Crystal; Space group; Case; Method; Remark; Volume [Å3/atom]; experiment
MgPb5SSe5; P2/m, monoclinic; biaxially strained by +1.5% in the (001) plane; LDA; -; 25.9; -
Cr2MoVN4; P3m1, trigonal; biaxially strained by +2.4% in the (0001) plane; TM; -; 9.0; -
ThCr2Si2-type LaNi2As2; -; biaxially strained by -0.75% in the (001) plane; PET-MAD-S 1.6 (machine-learned potential); -; 17.3; -
ScHfN; P-6m2; -; GGA-PBEsol; -; 15.1; -
CdInAsS; R3m, rhombohedral; uniaxial strain ε = +1.5% along [0001]; MACE-MPA-0 (machine-learned potential); -; 28.3; -
AgAuIn2Se4; I-4; -; optB88-vdW; -; 29.4; -
Cu2SiS3; Imm2; -1.5% biaxial strain in the (010) plane; PBEsol+D3; -; 16.6; -
Ca3SnS4; P4/mmm, tetragonal; at 6 GPa; BEEF-vdW; -; 22.2; -
In4Al2N5P; P3m1; -; PET-MAD-S 1.6 (machine-learned potential); -; 15.3; -
In2GaAl3Se3S3; P31m; -; r2SCAN+D3(BJ); -; 24.7; -
Nb3Ru; Immm, orthorhombic; -; LDA; -; 16.3; -
BiSb3Te6; Pm, monoclinic; -; PET-OMAD-S+D3(BJ) (machine-learned potential); -; 30.1; -
TiSTe; C2/m, monoclinic; -; r2SCAN+rVV10; -; 24.5; -
ordered HgS0.75Se0.25; I4/mmm, tetragonal; -; r²SCAN; -; 21.7; -
cubic cadmium telluride; -; uniaxial strain ε = +3% along [110]; PBEsol+D3(BJ); -; 33.3; unstrained CdTe (F-43m): volume 34.01 Å³/atom (diffraction)
Hf3Al2B4; R32, rhombohedral; -; GGA-PBEsol; -; 12.2; -
Cu2SnSiO6; Pmm2, orthorhombic; -; N12; not the ground state; 12.6; -
ordered Sc0.5Ga0.5N; Pmm2, orthorhombic; -; r²SCAN; -; 10.4; -
Au2AgZn; P4/mmm, tetragonal; at 3 GPa; r²SCAN; -; 16.1; -
Cd3Mg3S5Te; P3m1, trigonal; -; r²SCAN; -; 25.5; -
MgCd2ZnSe4; R3m, rhombohedral; -; GGA-PBEsol; -; 26.2; -
MgZn3O4; P-4m2; -; MACE-MPA-0+D3(BJ) (machine-learned potential); -; 12.1; -
HfRuTi2N2; Pm; -; GGA-PBEsol; -; 12.3; -
Sn2Pb3Se2Te3; R3m, rhombohedral; -; GGA-PBEsol; -; 30.4; -
ZrTiS2Se2; P3m1, trigonal; -; rVV10; -; 23.2; -
TaWV2S8; P3m1, trigonal; -; r2SCAN+D3(BJ); -; 18.1; -
RbNa2AuO2; Pnnm, orthorhombic; -; GGA-PBEsol; -; 18.8; volume 18.90 Å³/atom (diffraction)
MgZn2Se3; I-4m2; -; optPBE-vdW; -; 24.9; -
lutetium pyrosilicate; C2/m, monoclinic; at 4 GPa; PET-OMat-S (machine-learned potential); -; 12.4; Lu2Si2O7 (C2/m) at ambient pressure: volume 12.51 Å³/atom (293 K, diffraction)
SrPbFeNbO6; F-43m, cubic; -; PET-OMat-S (machine-learned potential); not the ground state; 12.7; -
Y2CoRu3P4; C222, orthorhombic; biaxially strained by -1% in the (001) plane; PET-OMat-S (machine-learned potential); -; 15.0; -
NaAgCdGeSe4; I-4, tetragonal; -; PET-MAD-S 1.6 (machine-learned potential); -; 27.3; -